First-principles data

Crystal; Space group; System; Functional; V/N [Å^3/atom]; experiment
BIn3N3P; Amm2; -; r²SCAN+rVV10; 15; -
Ti3WC4; Amm2; -; PBEsol; 13; -
AgPS3; Immm; -; r²SCAN+SOC; 25; AgPS3 (C2/m): volume = 21.13 Å³/atom (diffraction)
TiLi2K2S4; C222; -; LDA; 22; -
TiZr2S3H3Br3; Cm; -; LDA; 16; -
Ta2Ti2N3; I4/mmm; -; PET-OMat-S (machine-learned potential); 11; -
InCd2LiSe2S2; Fmm2; -; r2SCAN; 26; -
AlRhRuHf; F-43m; -; PET-OMAD-S (machine-learned potential); 15; -
Mg2BaP2O8; R-3; -; r2SCAN; 12; -
Y3GaN; Pm-3m; -; SevenNet-0 (machine-learned potential); 22; -
Ir2ZrCa; P4/mmm; -1.5% biaxial strain in the (001) plane; SOGGA; 18; -
Al2In3P4Sb; Imm2; +1.6% uniaxial strain along [100]; PBEsol; 25; -
Sc2RuCo; Fm-3m; -; r2SCAN; 16; -
CaBa2Te3; P-3m1; -; r2SCAN; 40; -
Zn2CdMgS4; P-42m; +2% biaxial strain in the (001) plane; LDA; 21; -
Rb6H4IBr; C2/m; -; PET-OMat-S (machine-learned potential); 34; -